When β-silicon nitride is calculated with HSE06, the theoretical least direct gap is 6.00 eV. Measurements on Si3N4 (Fd-3m) find a band gap of 5.05 eV.